- theta-Fe4Al13 [C2/m]: r2SCAN Fe spin moment 0.97 μB
- KEuGeS4 [P21, no. 4]: optB86b-vdW Eu spin moment 6.40 μB
- rock-salt PbTe [Fm-3m]: vdW-DF2 elastic stiffness constant C33 84.0 GPa, elastic stiffness constant C44 12.7 GPa, elastic stiffness constant C66 12.7 GPa [expt.: C44 13.43 GPa (single crystal, 303.2 K)]
- monoclinic tungsten dioxide [P21/c, no. 14]: r2SCAN unit-cell parameter a 5.563 Å, unit-cell edge length b 4.910 Å, c-axis lattice parameter 5.672 Å, interaxial angle β 120.80 degrees [expt.: a = 5.557, b = 4.899 Å (single crystal, 104 K, synchrotron single-crystal X-ray diffraction, on the paper's own axes)]